According to TM, the (100) facet of SnInAu2Ba in I-4m2 (4.6 Å thick film) (remark: doubtful: it includes the strain energy of another functional's geometry) has an E_surf of 0.8 J m-2. According to HISS, the (100) surface of Mg4Rh3Cu in I4/mmm (10.9 Å film) has an E_vac − EF of 4.1 eV. At the HSEsol level, Ga2CuAsTe2 in F222 shows a theoretical band gap of 0.8 eV. According to DFT-PBEsol, GaFrSSe in P-1 has a lowest optical-branch frequency at the BZ center (negative for an imaginary mode) of 24.79 cm-1, a ⟨ε∞⟩ of 4.401 and a directionally averaged long-wavelength refractive index of 2.098. According to r²SCAN+rVV10, the (10-10) facet of Al3CoLa3Si2 in P-62m (18.4 Å thick film) has an E_vac − EF of 2.7 eV. At the vdW-DF-cx level, the La_Sc defect in hexagonal delafossite CuScO2 (1 out of 8) shows a substitution energy of 1.9 eV. At the SevenNet-0 (machine-learned potential) level, the (100) facet of SnNbHf in I4/mmm (4.0 Å thick film) shows an E_surf of 1.6 J m-2. According to HSE12s, beta-V2BaP4O14 (remark: doubtful) has a theoretical largest energy gap near the Fermi level of 4.310 eV. At the DFT-PBEsol level, AlInSb2 in Cm shows a closest atom–atom distance of 2.795 Å. At the DFT-HSE06 level, the Bi_Te defect in Al2CuAgTe4 in I-4 (1 out of 16) shows a substitution energy of 2.0 eV. At the optPBE-vdW level, BiNi2ZrSc4 in Fmmm shows an electronic DOS in a window of about ±0.4 eV centered on the Fermi energy of 1.124 states/eV per atom. According to DFT-r2SCAN, the (100) surface of KLiZnTe2 in I-4m2 (8.7 Å film) has an electron affinity (EA) of 3.0 eV. According to DFT-PBEsol, the P_O defect (2-fold site) in V3SrO7 in Pmmn (1 out of 28) has a net spin magnetic moment per cell of 11 μB and a max. atomic spin moment ms of 0.736 μB. According to DFT-r2SCAN, the (110) facet of Ir2ZrCa in P4/mmm (6.8 Å thick film) has an electronic DOS in a window of about ±0.2 eV centered on the Fermi energy of 0.604 states/eV per atom. In experiments on GaP (P63mc), the band gap is 2.19 eV (nanostructure, film, 10 K, photoluminescence excitation). At the DFT-r2SCAN level, wurtzite GaP in P6_3mc shows a theoretical largest energy gap near the Fermi level of 1.738 eV and a theoretical E_gap (HOMO-LUMO) of 1.738 eV. At the HISS level, the (110) facet of CdMgTe2 in Pmn2_1 (11.9 Å thick film) shows an ionization potential (IP) of 6.3 eV. According to r²SCAN+rVV10, a neutral O vacancy in BaOsFeO6 in P312 (27-atom cell) has a max. atomic spin moment ms of 2.736 μB. According to DFT-HSE06, AuEuAs in P6_3/mmc has an electronic DOS in a window of about ±0.2 eV centered on the Fermi energy of 0.035 states/eV per atom, a spin polarization near the Fermi level of 54.21 % and a max. atomic spin moment ms of 6.964 μB. At the DFT-PBEsol level, the (110) facet of Al4Ni5Sc in P4/mmm (6.1 Å thick film) shows an electronic DOS in a window of about ±0.2 eV centered on the Fermi energy of 0.596 states/eV per atom. According to DFT (LDA), the (100) facet of GaCu7Si2 in I4/mmm (4.0 Å thick film) has an electronic DOS in a window of about ±0.2 eV centered on the Fermi energy of 0.316 states/eV per atom. At the DFT-r2SCAN level, VZnMgO4 in Imma (remark: doubtful: the cell and its end members may not have kept one structure) shows an alloy formation enthalpy from the Fd-3m parent compounds Mg2VO4 and Zn2VO4 of -8.323 meV/atom. According to DFT-HSE06, the V_Ti (q = 0) defect in SnPdTi6 in Pm-3 (32 atoms per supercell) has an electronic DOS in a window of about ±0.4 eV centered on the Fermi energy of 0.753 states/eV per atom. According to HISS, the (11-20) facet of ZnMn2C in R-3m (8.4 Å thick film) has a net magnetic moment μ of 1.6 μ_B/atom. According to PET-MAD-S 1.6 (machine-learned potential), the Ge_V defect in L12 Co3V (1 out of 8) has a substitution energy of 0.5 eV. At the DFT-r2SCAN level, Pb substituting for Ag in ScAg4 in I4/m (4.17% Pb) shows an electronic DOS in a window of about ±0.4 eV centered on the Fermi energy of 0.299 states/eV per atom. At the AM05 level, a (10-11) film of Co2PdNi2 (about 9 Å thick (on the ordered crystal's own axes), with Pt for the outermost Pd) shows a net magnetic moment μ of 1.0 μ_B/atom. At the r²SCAN-L level, the Ga_Pt (q = 0) defect in GaPt2Fe in I4/mmm (vs. pure elements, 32 atoms/cell) (remark: doubtful: it includes the strain energy of another functional's geometry) shows an E_f of 1.1 eV. According to DFT (LDA), a 2D slab of Ga2In4Te3Se3 in Cm (layer count 1) (remark: doubtful) has an ionization potential (IP) of 5.4 eV. At the DFT-HSE06 level, P substituting for Sb (site 4 of 6) in In5Al3Sb8 in Amm2 (1 in 16) shows a theoretical largest energy gap near the Fermi level of 0.875 eV and a theoretical E_gap (HOMO-LUMO) of 0.875 eV. At the DFT-PBEsol level, the (001) facet of monoclinic Y2O3 in C2/m (22.5 Å thick film) shows an ionization potential (IP) of 2.5 eV. According to optPBE-vdW, Si substituting for Al in Cu9GaAl2 in P4/mmm (1 in 8) has an electronic DOS in a window of about ±0.4 eV centered on the Fermi energy of 0.284 states/eV per atom. According to PBE0@PBE, a 2D slab of In2SeS has an electron affinity (EA) of 3.9 eV.